MACE-MPA-0 (machine-learned potential) predicts that orthorhombic LaCeIr$_2$Ga$_6$ (Amm2) (+1% biaxial strain in the (001) plane) has a softest optical mode frequency at q = 0 (negative if unstable) of 44.55 1/cm.

r²SCAN+rVV10 gives tetragonal MgCu$_2$PbTe$_4$ (I$\bar{4}$2m) a computed VBM–CBM gap of 0.00 eV.

DFT (PBEsol) predicts that hexagonal ZnWN$_2$ (P6$_3$mc) has a mean density of states in a window of roughly ±0.2 eV centred on E$_F$ of 0.041 states/eV per atom, an arithmetic mean of the Voigt and Reuss shear moduli of 133.5 GPa, a Young's modulus E in the Hill approximation of 343.2 GPa, a single-crystal elastic constant C11 of 490.6 GPa, a single-crystal elastic constant C12 of 148.5 GPa and a single-crystal elastic constant C13 of 118.7 GPa.

MACE-MPA-0 (machine-learned potential) predicts that 2H-Ge (-1% uniaxial strain along [1-100]) (remark: without LO-TO splitting) has an ω$_{max}$(Γ) of 277 1/cm. In experiments on unstrained Ge (4-layer polytype, P63/mmc), the highest zone-centre phonon is 299 cm⁻¹ (powder, Raman).

PET-OMAD-S (machine-learned potential) predicts that infinite-layer SrCuO$_2$ (+2.25% uniaxial strain along [100], other dimensions held) has an elastic strain energy of 4.913 meV per atom and a uniaxial stress σ (positive in tension) of 5.226 GPa.

HISS predicts that TaRh2 (Cmcm) (-3.6% biaxial strain in the (010) plane, other dimensions held) has a mean density of states in a window of roughly ±0.2 eV centred on E$_F$ of 0.421 states/eV per atom, an elastic strain energy of 86.96 meV per atom and an avg. in-plane stress (+ = tension) of -28.38 GPa.

LDA+SOC predicts that SiSn (P63mc) has a V/N of 26.7 Å³/atom.

MACE-MPA-0 (machine-learned potential) predicts that tetragonal Hf$_2$TiAl (P4/mmm) has a V/N of 19.2 Å³/atom.

DFT-LDA gives tetragonal TiSi (P4/mmm) a ⟨v$_F$⟩ of 5.032 10⁵ m/s.

rev-vdW-DF2 predicts that B2 RuAl (Pm$\bar{3}$m) (-4.5% uniaxial strain along [111], other dimensions held) (remark: without LO-TO splitting) has an ω$_{max}$(Γ) of 384 1/cm.

PET-OMat-S (machine-learned potential) predicts that rhombohedral V$_3$Mo$_2$ (R$\bar{3}$m) has a V/N of 14.3 Å³/atom.

hybrid DFT (HSE06) gives Ti2VWN2 (P4mm) a V/N of 11.9 Å³/atom.

DFT-LDA predicts that rhombohedral CdTlSbTe (R3m) has a heat of formation of -0.09 eV atom⁻¹.

DFT (PBEsol) gives V2Pd (Fmmm) a mean density of states in a window of roughly ±0.2 eV centred on E$_F$ of 1.026 states/eV per atom, a ⟨v$_F$⟩ of 3.137 10⁵ m/s, an arithmetic mean of the Voigt and Reuss shear moduli of 59.85 GPa, a Young's modulus E in the Hill approximation of 164.2 GPa, an isotropically averaged Drude plasma energy of 4.991 eV and a ρ$_{0λ}$ averaged over transport directions of 7.660 10⁻¹⁶ Ω m².

MACE-MPA-0+D3(BJ) (machine-learned potential) gives trigonal Sr$_3$SSe$_2$ (P$\bar{3}$m1) a softest optical mode frequency at q = 0 (negative if unstable) of 79.24 1/cm.

rMS-RPBEl gives monoclinic Rb$_2$HOBr (P2$_1$/m) (+0.5% uniaxial strain along [001]) a V/N of 30.8 Å³/atom.

DFT (r2SCAN) predicts that cubic NaPbIrH$_6$ (F$\bar{4}$3m) has a V/N of 11.4 Å³/atom.

DFT (PBEsol) predicts that monoclinic ordered Al$_{0.25}$Ga$_{0.75}$Se (C2) has an electron band mass of 0.20 m0.

EAM (force field) predicts that CoPt5Cu6 (P-62m) has a polycrystalline transverse sound velocity of 1.809 km s⁻¹ and a θ$_D$ from elastic constants of 261.5 K.

hybrid DFT (HSE06) gives L12 Ni3Ge (Pm-3m) (+0.8% uniaxial strain along [111]) a mean density of states in a window of roughly ±0.2 eV centred on E$_F$ of 0.355 states/eV per atom, a ⟨v$_F$⟩ of 1.867 10⁵ m/s, an elastic strain energy of 0.632 meV per atom and a uniaxial stress σ (positive in tension) of 2.276 GPa.

PET-MAD-S 1.6 (machine-learned potential) gives tetragonal YZrSb (P4/nmm) a V/N of 25.6 Å³/atom.

SCAN gives tetragonal LaLi$_4$Ag$_2$ (I4/mmm) (remark: doubtful: it includes the strain energy of another functional's geometry) a heat of formation of -0.08 eV atom⁻¹.

PET-OMAD-S (machine-learned potential) predicts that tetragonal Sr$_2$Ir$_2$GaSi (P4mm) has a V/N of 22.7 Å³/atom.

HISS predicts that monoclinic Ga$_4$SiO$_8$ (C2/m) has a computed E$_g$ (direct) of 5.799 eV.

DFT-LDA gives orthorhombic Sr$_3$AsSb (Pmmn) a computed VBM–CBM gap of 0.74 eV.

PET-MAD-S 1.6 (machine-learned potential) predicts that cubic LiScRhAs (F$\bar{4}$3m) has a V/N of 14.9 Å³/atom.

hybrid DFT (HSE06) predicts that trigonal Hg$_4$SiGe$_3$Te$_4$ (P3m1) (-0.75% biaxial strain in the (0001) plane) has a mean density of states in a window of roughly ±0.4 eV centred on E$_F$ of 0.124 states/eV per atom, an elastic strain energy of 0.417 meV per atom and an avg. in-plane stress (+ = tension) of -0.295 GPa.

hybrid DFT (HSE06) predicts that monoclinic CsLiSnBr$_4$Cl$_2$ (C2) (-3% biaxial strain in the (001) plane) has a computed VBM–CBM gap of 3.43 eV.

r²SCAN+D3(BJ) predicts that trigonal HfSnS$_4$ (P$\bar{3}$m1) (+1.5% biaxial strain in the (0001) plane) has an ε$_⊥$ (normal to the (0001) plane) of -0.863 %.

DFT (PBEsol) predicts that rhombohedral SiGe$_8$C (R3m) (remark: without LO-TO splitting) has an ω$_{max}$(Γ) of 626 1/cm.

DFT (PBEsol) gives rhombohedral Pb$_4$CdSTe$_4$ (R$\bar{3}$m) (+0.8% biaxial strain in the (0001) plane) a V/N of 30.6 Å³/atom.

PBE0 predicts that monoclinic AlGaP$_2$O$_8$ (C2) has a computed VBM–CBM gap of 7.71 eV.